Simulation summary

[MACE-MPA-0 (machine-learned potential)] Co2ScCSi in Fmm2: highest Gamma-point phonon wavenumber of the calculated cell = 475.4 1/cm
[DD-PBE0+SOC] kesterite-type ZnCu2GeS4, +2% biaxial strain in the (100) plane: theoretical band-gap energy = 1.59 eV [observed: unstrained ZnCu2GeS4 (I-4): band gap 2.11 eV (10 K, optical transmission)]
[PET-OMAD-S (machine-learned potential)] ordered InP0.5As0.5 in I-42d (remark: without LO-TO splitting): top zone-centre optical mode = 318 1/cm
[r2SCAN meta-GGA] GaAgI4 in I-4, at 3 GPa: static dielectric constant = 6.3
[HSE06 hybrid DFT] ordered CdS0.6Se0.4 in I-4m2, +2% uniaxial strain along [001], other dimensions held: mean distance to the closest neighbouring atom = 2.602 angstrom, smallest first-neighbour distance of cadmium = 2.575 angstrom, distance from cadmium to the furthest atom in its first coordination sphere = 2.664 angstrom
[optB88-vdW] InGaSSe2 in Cc: E_f = -0.61 eV per atom
[r2SCAN meta-GGA] Y3SbTe2 in P-3m1: E_f = -1.53 eV per atom
[r2SCAN meta-GGA] Ga2CuAsS2 in I-4m2, +2% uniaxial strain along [100]: total energy per atom referenced to zero strain = 2.663 meV/atom, tension-positive uniaxial stress = 2.163 GPa